[DFT (PBEsol)] Zr2Au4Mg3 [P-3m1]: ΔE_f = -0.51 eV per atom
[DFT (r2SCAN)] V4GaPb [P4/mmm]: R(589 nm) = 51.17 %, RI at 589 nm = 3.992, RI at 193 nm = 1.511, k at 193 nm = 2.537
[EAM (force field)] Al4Ni3Ag [P-4m2], +0.8% uniaxial strain along [001]: average volume per atom = 14.9 Å^3/atom
[DFT-LDA] ScMn6Al2Ge4 [P-6m2], spins ferromagnetic: electronic density of states near the Fermi level (within about 0.4 eV) = 0.918 states/eV per atom, spin polarization around the Fermi energy = 36.08 %, max. atomic spin moment m_s = 1.403 Bohr magnetons
[PBEsol+DMFT] 3R-Nb2CS2: max. long-lived d moment (PM state) = 0.076 Bohr magnetons, largest instantaneous d-shell moment m_inst = 1.659 Bohr magnetons, quasiparticle mass enhancement factor m*/m_b = 1.048
[mBEEF] CrHgO2 [R-3m], spins up-down-up-down: theoretical electronic band gap = 0.00 eV
[DFT-LDA] HfZrO4 [P4/nmm] (remark: doubtful): orientationally averaged effective hole mass (harmonic average) = 0.725 m₀
[hybrid DFT (HSE06)] LaY5Sc2O12 [P1]: theoretical smallest direct gap = 6.066 eV, median ħω of optical transitions = 10.32 eV
[HISS] GaB2NAs2 [P3m1]: theoretical electronic band gap = 1.39 eV
[DFT (r2SCAN)] ordered RuSi0.5Ge0.5 [P3m1]: ΔE_f = -0.41 eV per atom
[hybrid DFT (HSE06)] Ca4MgSe5 [R-3m]: theoretical electronic band gap = 3.07 eV
[DFT-LDA] Mn2Zr2CGe2 [I4/mmm]: magnetic moment per atom = 0.25 μB/atom
[MS-B86bl] PdGeSi [P4/nmm]: ΔE_f = -0.15 eV per atom
[optB88-vdW] BaCaSbH [P6_3mc] (remark: doubtful): orientationally averaged effective hole mass (harmonic average) = 1.171 m₀
[hybrid DFT (HSE06)] SrTiO3 [R3c]: theoretical smallest direct gap = 3.555 eV [experiment: SrTiO3 (Pm-3m): smallest direct gap 3.85 eV (spectroscopic ellipsometry at room temperature)]
[DFT (r2SCAN)] LaAg2Ga2 [I4/mmm]: ΔE_f = -0.47 eV per atom
[hybrid DFT (HSE06)] SnZnSeTe [R3m] (remark: doubtful: it includes the strain energy of another functional's geometry): ΔE_f = -0.40 eV per atom
[PET-OMAD-S (machine-learned potential)] La5Y3Sb8 [R-3m]: VRH shear modulus G = 17.73 GPa, modulus of elasticity (Hill average) = 47.94 GPa, single-crystal elastic constant C11 = 77.67 GPa, single-crystal elastic constant C12 = 33.98 GPa, single-crystal elastic constant C13 = 48.88 GPa, single-crystal elastic constant C33 = 65.67 GPa
[hybrid DFT (HSE06)] Pb4CdS5 [I4/mmm]: photon energy at which the absorption coefficient reaches 10 μm⁻¹ = 2.248 eV, R(589 nm) = 36.60 %, RI at 589 nm = 4.026, k at 589 nm = 0.375, RI at 193 nm = 1.104, k at 193 nm = 1.847
[DFT (PBEsol)] VCrB2 [Pm]: electronic density of states near the Fermi level (within about 0.4 eV) = 0.532 states/eV per atom, total energy with respect to the C2/m-ordered phase = -4.453 meV/atom
[DFT (r2SCAN)] CsBiS2 [R3m]: min. optical phonon freq. at Γ (imag. as negative) = 36.63 1/cm
[DFT (r2SCAN)] TiFe2Ga [Fm-3m] (remark: doubtful: the cells may differ in a second way, such as a distortion that only some of them made, so their differences needn't come from the stated change): electronic density of states near the Fermi level (within about 0.2 eV) = 1.156 states/eV per atom
[HISS] C10H6Ga2F4N4 [C2/m], under uniaxial strain of +1.5% in the [001] direction: theoretical smallest direct gap = 5.493 eV
[hybrid DFT (HSE06)] In3Te2 [R-3m]: electronic density of states near the Fermi level (within about 0.2 eV) = 0.316 states/eV per atom
[DFT (PBEsol)] ordered ZnSe0.25Te0.5S0.25 [Cm], [001] axis strained by +1.6%, remaining dimensions unchanged: m_e* = 0.10 m₀
[OFR2] HfPt2Se6 [C2/m]: orientationally averaged effective hole mass (harmonic average) = 0.687 m₀
[hybrid DFT (HSE06)] MnSiAl2 [I4/mmm] (remark: doubtful): ΔE_f = 0.00 eV per atom
[HSEsol] PdAu5Cu4 [Cmmm]: theoretical electronic band gap = 0.00 eV
[r2SCAN-L] Rh7Co [I4/mmm]: magnetic moment per atom = 0.00 μB/atom
[DFT (PBEsol)] ordered HgS0.5Se0.5 [Pmmn], at the lattice parameters of Cd2SSe (remark: doubtful): electronic density of states near the Fermi level (within about 0.2 eV) = 0.455 states/eV per atom
[SevenNet-l3i5 (machine-learned potential)] CuCoAl [P-62m]: bulk modulus K = 139 GPa
[PBEsol+SOC] NpCu4Al8 [I4/mmm] (remark: doubtful): magnetic moment per atom = 0.00 μB/atom